{"compound": "K₂NaBi", "space_group": "P6₃/mmc", "system": "biaxially strained by -3% in the (0001) plane, cell otherwise fixed", "method": "DFT (r2SCAN)", "remark": "without LO-TO splitting", "maximum zone-center phonon frequency (no LO-TO splitting) [1/cm]": 167}
{"compound": "SrZn₂", "space_group": "P6/mmm", "method": "hybrid DFT (HSE06)", "remark": "without LO-TO splitting", "maximum zone-center phonon frequency (no LO-TO splitting) [1/cm]": 141}
{"compound": "CuO", "space_group": "P42/mmc", "method": "PET-OMAD-S (machine-learned potential)", "remark": "without LO-TO splitting", "maximum zone-center phonon frequency (no LO-TO splitting) [1/cm]": 528, "measured": "CuO (monoclinic (tenorite), C2/c): highest zone-centre phonon 625 cm⁻¹ (powder, 300 K, Raman spectroscopy)"}
{"compound": "wolframite InTaO4", "space_group": "P2/c", "system": "-1% biaxial strain in the (001) plane", "method": "DFT (r2SCAN)", "remark": "without LO-TO splitting", "maximum zone-center phonon frequency (no LO-TO splitting) [1/cm]": 833, "measured": "unstrained InTaO4 (P2/c): highest zone-centre phonon 829 cm⁻¹ (powder, Raman scattering)"}
{"compound": "InSc₂Hf", "space_group": "P4/mmm", "method": "hybrid DFT (HSE06)", "remark": "without LO-TO splitting", "maximum zone-center phonon frequency (no LO-TO splitting) [1/cm]": 200}
{"compound": "Nb₂CrMn", "space_group": "Fm3̄m", "system": "-1% [001] uniaxial strain", "method": "HISS", "remark": "without LO-TO splitting", "maximum zone-center phonon frequency (no LO-TO splitting) [1/cm]": 303}
{"compound": "Hg7Se5Te2", "space_group": "R3m", "method": "Stillinger-Weber (force field)", "remark": "without LO-TO splitting", "maximum zone-center phonon frequency (no LO-TO splitting) [1/cm]": 212}
{"compound": "TiTaCo₂Si₂", "space_group": "Amm2", "system": "biaxially strained by -3.6% in the (010) plane, cell otherwise fixed", "method": "DFT (r2SCAN)", "remark": "without LO-TO splitting", "maximum zone-center phonon frequency (no LO-TO splitting) [1/cm]": 489}
{"compound": "Sr₃Ca₃GeS₈", "space_group": "R3̄m", "method": "SevenNet-0 (machine-learned potential)", "remark": "without LO-TO splitting", "maximum zone-center phonon frequency (no LO-TO splitting) [1/cm]": 283}
{"compound": "SrTiPt2In", "space_group": "I-4m2", "method": "DFT (r2SCAN)", "remark": "without LO-TO splitting", "maximum zone-center phonon frequency (no LO-TO splitting) [1/cm]": 209}
{"compound": "Al₃B₃As₄Sb₂", "space_group": "P3m1", "system": "biaxially strained by +1.5% in the (0001) plane, cell otherwise fixed", "method": "SevenNet-l3i5+D3(BJ) (machine-learned potential)", "remark": "without LO-TO splitting", "maximum zone-center phonon frequency (no LO-TO splitting) [1/cm]": 677}
{"compound": "MoNi₄", "space_group": "I4/m", "system": "under biaxial strain of +3% in the (001) plane", "method": "hybrid DFT (HSE06)", "remark": "without LO-TO splitting", "maximum zone-center phonon frequency (no LO-TO splitting) [1/cm]": 255}
{"compound": "RaAu₂I₆", "space_group": "I4/mmm", "method": "DFT (PBEsol)", "remark": "without LO-TO splitting", "maximum zone-center phonon frequency (no LO-TO splitting) [1/cm]": 177}
{"compound": "YLuO3", "space_group": "Pnma", "system": "+1.5% biaxial strain in the (001) plane", "method": "DFT (PBEsol)", "remark": "without LO-TO splitting", "maximum zone-center phonon frequency (no LO-TO splitting) [1/cm]": 636}
{"compound": "α-lithium iodate", "system": "under biaxial strain of -0.8% in the (0001) plane", "method": "PET-OMAD-S+D3(BJ) (machine-learned potential)", "remark": "without LO-TO splitting", "maximum zone-center phonon frequency (no LO-TO splitting) [1/cm]": 730, "measured": "unstrained LiIO3 (P63): highest zone-centre phonon 848 cm⁻¹ (single crystal, E1 polar mode, Raman)"}
{"compound": "Hg₄MgS₅", "space_group": "R3m", "method": "DFT (r2SCAN)", "remark": "without LO-TO splitting", "maximum zone-center phonon frequency (no LO-TO splitting) [1/cm]": 356}
{"compound": "CdZn₂SeTe₂", "space_group": "P2", "system": "+1.2% [010] uniaxial strain", "method": "Stillinger-Weber (force field)", "remark": "doubtful: it relaxed to a cell whose proportions differ from the given one's by over 8%; without LO-TO splitting", "maximum zone-center phonon frequency (no LO-TO splitting) [1/cm]": 267}
{"compound": "4Hb-TaS2", "space_group": "P63/mmc", "system": "-2.25% biaxial strain in the (11-20) plane", "method": "HSE06+D3(BJ)", "remark": "without LO-TO splitting", "maximum zone-center phonon frequency (no LO-TO splitting) [1/cm]": 428, "measured": "unstrained TaS2 (2H, P63/mmc): highest zone-centre phonon 404 cm⁻¹ (single crystal, 300 K, Raman spectroscopy)"}
{"compound": "Li₂Cd₂PAs", "space_group": "R3m", "method": "SevenNet-l3i5 (machine-learned potential)", "remark": "without LO-TO splitting", "maximum zone-center phonon frequency (no LO-TO splitting) [1/cm]": 271}
{"compound": "MnCoAl", "space_group": "P4/nmm", "method": "HSE12", "remark": "doubtful: it relaxed to a cell whose proportions differ from the given one's by over 8%; without LO-TO splitting", "maximum zone-center phonon frequency (no LO-TO splitting) [1/cm]": 297}
{"compound": "Al₄BAs₃Sb₂", "space_group": "R3m", "system": "at 0.5 GPa", "method": "DFT (r2SCAN)", "remark": "without LO-TO splitting", "maximum zone-center phonon frequency (no LO-TO splitting) [1/cm]": 621}
{"compound": "A15 tungsten", "system": "under biaxial strain of +2.4% in the (110) plane", "method": "GFN1-xTB (tight binding)", "remark": "without LO-TO splitting", "maximum zone-center phonon frequency (no LO-TO splitting) [1/cm]": 371}
{"compound": "Ba₂Cu₂STeSe", "space_group": "Cm", "system": "under biaxial strain of +1% in the (001) plane", "method": "PET-MAD-S 1.6 (machine-learned potential)", "remark": "without LO-TO splitting", "maximum zone-center phonon frequency (no LO-TO splitting) [1/cm]": 260}
{"compound": "LaYCu₂Ga₆", "space_group": "Amm2", "method": "DFT (r2SCAN)", "remark": "without LO-TO splitting", "maximum zone-center phonon frequency (no LO-TO splitting) [1/cm]": 256}
{"compound": "VCrB2", "space_group": "Amm2", "method": "PET-MAD-S 1.6 (machine-learned potential)", "remark": "without LO-TO splitting", "maximum zone-center phonon frequency (no LO-TO splitting) [1/cm]": 784}
{"compound": "PbSn₃Se₄", "space_group": "Cmmm", "method": "DFT (PBEsol)", "remark": "without LO-TO splitting", "maximum zone-center phonon frequency (no LO-TO splitting) [1/cm]": 147}
{"compound": "Si₅GeSn₄", "space_group": "R3m", "system": "at 2 GPa", "method": "MACE-MPA-0 (machine-learned potential)", "remark": "without LO-TO splitting", "maximum zone-center phonon frequency (no LO-TO splitting) [1/cm]": 420}
{"compound": "TaMoAuPt", "space_group": "Pmmm", "method": "rev-vdW-DF2", "remark": "without LO-TO splitting", "maximum zone-center phonon frequency (no LO-TO splitting) [1/cm]": 201}
{"compound": "ilmenite CoMnO₃", "method": "DFT (PBEsol)", "remark": "without LO-TO splitting", "maximum zone-center phonon frequency (no LO-TO splitting) [1/cm]": 627}
{"compound": "HgZnCdSe₃", "space_group": "Cc", "method": "Stillinger-Weber (force field)", "remark": "without LO-TO splitting", "maximum zone-center phonon frequency (no LO-TO splitting) [1/cm]": 310}
{"compound": "SrCdSn₂O₆", "space_group": "R3", "method": "DFT (r2SCAN)", "remark": "without LO-TO splitting", "maximum zone-center phonon frequency (no LO-TO splitting) [1/cm]": 747}
{"compound": "Au2InAl3", "space_group": "P-4m2", "method": "MACE-MPA-0 (machine-learned potential)", "remark": "without LO-TO splitting", "maximum zone-center phonon frequency (no LO-TO splitting) [1/cm]": 265}